Computed values

Compound; Symmetry; Functional; Volume [Å³/atom]; experiment
Sr₃Au₈In₃; C2/m; DFT-r2SCAN; 23.7; -
Ca5TaN5; Pbcm; DFT-r2SCAN; 16.2; -
MgPdPt; P6₃/mmc; DFT-r2SCAN; 15.3; -
Ba2Au4Ge3Si; P-4m2; DFT-r2SCAN; 22.4; -
TlZnSnCl₅; C2/c; r2SCAN+rVV10; 29.4; -
sarrabusite (Pb₅Cu(SeO₃)₄Cl₄); -; DFT-r2SCAN; 18.1; volume = 18.39 Å³/atom (diffraction)
Sc₂Pt₂In; Immm; DFT-r2SCAN; 19.3; -
CuPuCl₆; C2/m; r2SCAN+U+rVV10; 25.7; -
Fe6Zn2Al; C2/m; DFT-r2SCAN; 12.4; -
Sr₂Pd₆AlSi; C2/m; DFT-r2SCAN; 20.5; -
V₆PtAl₅; Immm; DFT-r2SCAN; 14.5; -
Zr₃Pt₃ZnAl₂; Amm2; DFT-r2SCAN; 17.6; -
VFeNiRu; Pmmm; DFT-r2SCAN; 12.3; -
NH4Zn(NH3)PO4; P21/c; r2SCAN+rVV10; 8.6; volume = 8.98 Å³/atom (273 K, diffraction)
Fr₂Pu₂O₇; C2/m; DFT-r2SCAN; 19.9; -
CsCrNpS₄; P-1; r2SCAN+rVV10; 27.2; -
TlPbInBr6; P-31c; r2SCAN+rVV10; 35.8; -
SrMg₂MnSe₄; Cmcm; DFT-r2SCAN; 23.7; -
Sr₂Rh₃Zn; R-3m; DFT-r2SCAN; 19.1; -
RaDyAgS₃; C2/m; r2SCAN+rVV10; 25.2; -
Ti₂CuZn₆; Cmmm; DFT-r2SCAN; 14.6; -
Nb₂MoIr; P4/mmm; DFT-r2SCAN; 16.4; -
Y₂IrSn₄; Amm2; DFT-r2SCAN; 24.9; -
C₂H₇NO₂S; P2₁/c; r2SCAN+rVV10; 8.9; volume = 9.47 Å³/atom (150 K, diffraction)